{"formula": "AgAu2O2 (silver gold oxide)", "sg": "C2/m, monoclinic", "xc": "r²SCAN", "electronic density of states near the Fermi level (within about 0.4 eV) [states/eV per atom]": 0.379, "max. Γ phonon freq. (computed cell) [cm^-1]": 597.1, "mixing energy relative to Au3O2 and Ag3O2 in the R-3m structure [meV/atom]": -45.35}
{"formula": "Ag-In-Sn compound Ag2In3Sn", "sg": "Fmm2, orthorhombic", "xc": "r²SCAN-L", "electronic density of states near the Fermi level (within about 0.4 eV) [states/eV per atom]": 0.380}
{"formula": "Ag1 Al1 Cd1 Mn1 O4", "sg": "I-4, tetragonal", "xc": "r²SCAN", "electronic density of states near the Fermi level (within about 0.4 eV) [states/eV per atom]": 0.293, "degree of spin polarisation around EF [%]": 98.26, "max. Γ phonon freq. (computed cell) [cm^-1]": 707.8, "largest atomic spin magnetic moment [μ_B]": 4.184, "mixing energy relative to AgCd2AlO4 and AgMn2AlO4 in the I-42m structure [meV/atom]": -9.132}
{"formula": "As1 Bi1 O4 Y4", "sg": "Cmmm, orthorhombic", "xc": "LDA", "electronic density of states near the Fermi level (within about 0.4 eV) [states/eV per atom]": 0.140, "max. Γ phonon freq. (computed cell) [cm^-1]": 639.4}
{"formula": "molybdenum hemicarbide (Mo2C)", "sg": "P-3m1, trigonal", "xc": "LDA", "electronic density of states near the Fermi level (within about 0.4 eV) [states/eV per atom]": 0.553}
{"formula": "W-Mn-Co-Ga compound WMnCoGa", "sg": "I4/mmm, tetragonal", "xc": "r²SCAN", "electronic density of states near the Fermi level (within about 0.4 eV) [states/eV per atom]": 0.724, "Voigt–Reuss–Hill shear modulus [GPa]": 97.64, "modulus of elasticity (Hill average) [GPa]": 258.5, "max. Γ phonon freq. (computed cell) [cm^-1]": 292.2, "polycrystalline Poisson's ratio ν (Hill average)": 0.324, "longitudinal wave velocity of the polycrystalline aggregate [km s⁻¹]": 5.522}
{"formula": "Mn-Pt-Ni compound MnPt2Ni2", "sg": "C2/m, monoclinic", "xc": "HISS", "electronic density of states near the Fermi level (within about 0.4 eV) [states/eV per atom]": 0.373, "degree of spin polarisation around EF [%]": -23.58, "largest atomic spin magnetic moment [μ_B]": 4.320}
{"formula": "TaZrVN3", "sg": "P3", "case": "on the lattice of TaNbVN3", "xc": "vdW-DF-cx", "electronic density of states near the Fermi level (within about 0.4 eV) [states/eV per atom]": 0.332}
{"formula": "Ag1 Sb1 Sn1", "sg": "Pmc21, orthorhombic", "xc": "r²SCAN", "electronic density of states near the Fermi level (within about 0.4 eV) [states/eV per atom]": 0.384, "direction-averaged Drude plasma frequency [eV]": 6.486, "(ρλ)_avg over directions [10⁻¹⁶ Ω m²]": 12.86}
{"formula": "Hf1 Se7 Te1 W3", "sg": "P3m1, trigonal", "xc": "HSE06+D3(BJ)", "electronic density of states near the Fermi level (within about 0.4 eV) [states/eV per atom]": 0.096}
{"formula": "La-Y-Au-Hg compound La5YAu4Hg2", "sg": "I4mm, tetragonal", "xc": "WC", "electronic density of states near the Fermi level (within about 0.4 eV) [states/eV per atom]": 0.963}
{"formula": "YHfB4", "sg": "P6/mmm", "case": "2 + 2 superlattice", "xc": "r²SCAN", "electronic density of states near the Fermi level (within about 0.4 eV) [states/eV per atom]": 0.208}
{"formula": "Au4 Cu2 Hf1 Zn4 Zr1", "sg": "C2/m, monoclinic", "xc": "r²SCAN+SOC", "electronic density of states near the Fermi level (within about 0.4 eV) [states/eV per atom]": 0.457}
{"formula": "Zr5VC6 (zirconium vanadium carbide)", "sg": "P-3m1, trigonal", "xc": "rVV10", "electronic density of states near the Fermi level (within about 0.4 eV) [states/eV per atom]": 0.280}
{"formula": "AlB2-type niobium diboride", "sg": "P6/mmm, hexagonal", "xc": "r²SCAN", "electronic density of states near the Fermi level (within about 0.4 eV) [states/eV per atom]": 0.335, "direction-averaged Drude plasma frequency [eV]": 8.624, "intraband plasma frequency ωp (E ∥ ab) [eV]": 8.488, "bare c-axis plasma frequency ωp,c [eV]": 8.889, "(ρλ)_avg over directions [10⁻¹⁶ Ω m²]": 6.038, "(ρλ)_ab [10⁻¹⁶ Ω m²]": 6.138}
{"formula": "Ti-Rh compound TiRh", "sg": "Cmcm, orthorhombic", "xc": "HSEsol", "electronic density of states near the Fermi level (within about 0.4 eV) [states/eV per atom]": 0.587}
{"formula": "W-Ru-Ga compound WRu3Ga2", "sg": "P4/mmm, tetragonal", "xc": "SCAN+rVV10", "electronic density of states near the Fermi level (within about 0.4 eV) [states/eV per atom]": 0.526}
{"formula": "molybdenum triselenide (MoSe3)", "sg": "Imma, orthorhombic", "xc": "r²SCAN+SOC", "electronic density of states near the Fermi level (within about 0.4 eV) [states/eV per atom]": 0.653}
{"formula": "Ti-Li-Zn-Sn compound Ti6Li2ZnSn3", "sg": "C2/m, monoclinic", "xc": "PBEsol", "electronic density of states near the Fermi level (within about 0.4 eV) [states/eV per atom]": 0.978, "Voigt–Reuss–Hill shear modulus [GPa]": 50.65, "modulus of elasticity (Hill average) [GPa]": 129.9, "max. Γ phonon freq. (computed cell) [cm^-1]": 425.2, "mixing energy relative to Ti2ZnSn and Ti2LiSn in the P4/mmm structure [meV/atom]": -1.600, "polycrystalline Poisson's ratio ν (Hill average)": 0.283}
{"formula": "pyrochlore Lu2V2O7", "sg": "Fd-3m", "case": "+2.4% uniaxial strain along [110], other dimensions held", "xc": "r²SCAN", "electronic density of states near the Fermi level (within about 0.4 eV) [states/eV per atom]": 0.214, "degree of spin polarisation around EF [%]": 99.98, "largest atomic spin magnetic moment [μ_B]": 0.895, "strain energy [meV/atom]": 6.364, "σ (uniaxial, tension positive) [GPa]": 7.472, "experiment": "unstrained Lu2V2O7 (Fd-3m): ordered moment 0.97 μB (powder, for V, 5 K, SQUID saturation moment per V)"}
{"formula": "Nb-Ni compound NbNi2", "sg": "Cmcm, orthorhombic", "xc": "r²SCAN+rVV10", "electronic density of states near the Fermi level (within about 0.4 eV) [states/eV per atom]": 0.592}
{"formula": "In2 N1 O1 Ti6", "sg": "Fm-3m, cubic", "xc": "r²SCAN", "electronic density of states near the Fermi level (within about 0.4 eV) [states/eV per atom]": 0.808, "degree of spin polarisation around EF [%]": 30.54, "largest atomic spin magnetic moment [μ_B]": 0.580}
{"formula": "Ti-Nb-Al-Ru compound Ti3NbAl2Ru6", "sg": "C2/m, monoclinic", "xc": "AM05", "electronic density of states near the Fermi level (within about 0.4 eV) [states/eV per atom]": 0.400}
{"formula": "FeGaGe", "sg": "P4/nmm", "xc": "HISS", "electronic density of states near the Fermi level (within about 0.4 eV) [states/eV per atom]": 0.264, "max. Γ phonon freq. (computed cell) [cm^-1]": 340.4}
{"formula": "V-Cr-Fe compound V4CrFe3", "sg": "C2, monoclinic", "xc": "LDA", "electronic density of states near the Fermi level (within about 0.4 eV) [states/eV per atom]": 1.177}
{"formula": "Ca-Co compound Ca4Co", "sg": "Pm-3m, cubic", "xc": "r²SCAN+rVV10", "electronic density of states near the Fermi level (within about 0.4 eV) [states/eV per atom]": 0.774}
{"formula": "Lu2BiTe (lutetium bismuth telluride)", "sg": "C2/m, monoclinic", "xc": "r²SCAN+D3(BJ)-ATM", "electronic density of states near the Fermi level (within about 0.4 eV) [states/eV per atom]": 0.398}
{"formula": "Ta2As3P", "sg": "P1", "xc": "optB88-vdW", "electronic density of states near the Fermi level (within about 0.4 eV) [states/eV per atom]": 0.127}
{"formula": "Ru-Ni-Ga compound Ru2NiGa3", "sg": "P4/mmm, tetragonal", "xc": "vdW-DF", "electronic density of states near the Fermi level (within about 0.4 eV) [states/eV per atom]": 0.585}
{"formula": "Ru-Ti compound RuTi", "sg": "R-3m, rhombohedral", "xc": "r²SCAN", "electronic density of states near the Fermi level (within about 0.4 eV) [states/eV per atom]": 0.247, "Voigt–Reuss–Hill shear modulus [GPa]": 116.7, "modulus of elasticity (Hill average) [GPa]": 299.7, "elastic constant C11 [GPa]": 378.2, "elastic constant C12 [GPa]": 144.1, "elastic constant C13 [GPa]": 169.8}
{"formula": "Ag1 Cd1 Mg2 Sn4 Sr2", "sg": "C222, orthorhombic", "xc": "HSE06", "electronic density of states near the Fermi level (within about 0.4 eV) [states/eV per atom]": 0.205, "Voigt–Reuss–Hill shear modulus [GPa]": 24.65, "modulus of elasticity (Hill average) [GPa]": 62.50, "max. Γ phonon freq. (computed cell) [cm^-1]": 231.4, "polycrystalline Poisson's ratio ν (Hill average)": 0.268, "longitudinal wave velocity of the polycrystalline aggregate [km s⁻¹]": 3.740}
{"formula": "Zr2FePd", "sg": "P4/mmm", "xc": "PBEsol", "electronic density of states near the Fermi level (within about 0.4 eV) [states/eV per atom]": 0.895, "degree of spin polarisation around EF [%]": 11.19, "largest atomic spin magnetic moment [μ_B]": 1.072}